First-principles data

Q: What does LDA give for Pb$_4$SiC$_3$ (P3m1, No. 156) (at 6 GPa)?
A: The computed band gap is 0.0 eV.

Q: What does revPBE give for Nb₂TaMoP₄ (P6̄m2, #187) (using the W₂TaMoP₄ cell parameters)?
A: The computed band gap is 0.0 eV.

Task: estimate the r²SCAN result for BaFe$_2$P$_2$O$_8$ (P$\bar{1}$, No. 2) (+1.6% uniaxial strain along [010]).
Answer: computed band gap 0.3 eV
Experiment gives unstrained BaFe2P2O8 (R-3) an optical gap of 1.5 eV (optical spectroscopy).

Q: What does LDA give for Hf$_2$Ti$_2$VN$_5$ (I4/mmm, No. 139) (+2% biaxial strain in the (001) plane)?
A: The computed band gap is 0.0 eV.

Q: What does RPBE give for cubic AlSb (+1.5% biaxial strain in the (111) plane)?
A: The computed band gap is 0.9 eV.
When unstrained AlSb (zincblende, F-43m) is measured, the band gap is 1.58 eV (300 K).

Q: What does HSE06 give for normal spinel Mg$_2$TiO$_4$ (at 10 GPa)?
A: The computed band gap is 6.5 eV.

Q: What does PBE give for K$_2$TaNbO$_6$ (Fm$\bar{3}$m, No. 225)?
A: The computed band gap is 1.8 eV.
Experiment gives KTa0.5Nb0.5O3 (alloy) a band gap of 3.6 eV.

Q: What does optB88-vdW give for purple gold (AuAl$_2$) (-1% uniaxial strain along [111])?
A: The computed band gap is 0.0 eV.
When unstrained AuAl2 (Fm-3m) is measured, the band gap is 0 eV (a metal, no gap).

Task: estimate the B3LYP result for ScIn$_2$AlO$_6$ (R3, No. 146).
Answer: computed band gap 4.9 eV

Q: What does PBE0@PBE give for Cd2SSe (P3m1) (+1.5% uniaxial strain along [11-20])?
A: The computed band gap is 2.3 eV.

Task: estimate the HSE06@PBE result for Hf$_2$SnGeO$_8$ (Immm, No. 71) (-2.4% uniaxial strain along [100]).
Answer: computed band gap 4.0 eV

Q: What does r2SCAN+SOC give for Hf$_3$Bi (P6$_3$/mmc, No. 194)?
A: The computed band gap is 0.0 eV.

Task: estimate the HSE06@PBE result for YAlO$_3$ (Imma, No. 74).
Answer: computed band gap 6.3 eV

Q: What does HSE06@PBE give for InGaAlN$_3$ (P3m1, No. 156) (-0.75% biaxial strain in the (0001) plane)?
A: The computed band gap is 1.8 eV.

Task: estimate the HSE06@PBE result for Mg$_2$LaTaO$_6$ (R$\bar{3}$, No. 148).
Answer: computed band gap 6.2 eV

Task: estimate the GLLB-SC result for PbZrO$_3$ (P4mm, No. 99) (on the lattice of PbTiO3).
Answer: computed band gap 3.9 eV

Task: estimate the r²SCAN result for TiNbCN (P4/mmm, No. 123) (on the lattice of HfNbCN).
Answer: computed band gap 0.0 eV

Q: What does PBEsol give for CoAgCu$_2$ (Pmm2, No. 25) (-1.6% uniaxial strain along [001])?
A: The computed band gap is 0.0 eV.

Task: estimate the PBEsol result for Co$_3$Ru$_2$PtSi$_3$ (Amm2, No. 38) (on the lattice of Pd3Ru2PtSi3).
Answer: computed band gap 0.0 eV

Q: What does LDA+U give for Pb$_3$Ti$_2$SnO$_9$ (Pm, No. 6) (+2.25% biaxial strain in the (001) plane, other dimensions held)?
A: The computed band gap is 2.3 eV.

Q: What does HSE06 give for cubic perovskite BaTiO$_3$ (+2.4% biaxial strain in the (111) plane)?
A: The computed band gap is 2.9 eV.
In experiments on unstrained BaTiO3 (Pm-3m), the band gap is 3.41 eV (thermal gap from high-temperature equilibrium conductivity (above 600 C), conductivity minimum vs PO2).

Q: What does PW91 give for ZrW$_2$N$_3$ (Immm, No. 71)?
A: The computed band gap is 0.0 eV.

Task: estimate the HSE06 result for ordered MoS$_{1.5}$Se$_{0.5}$ (P3m1, No. 156).
Answer: computed band gap 1.3 eV
Measurements on MoS1.5Se0.5 (alloy, P63/mmc) find an optical gap of 1.79 eV (1 layer, photoluminescence).

Q: What does r²SCAN give for Rb$_2$TeBrF$_6$ (Fm$\bar{3}$m, No. 225)?
A: The computed band gap is 0.0 eV.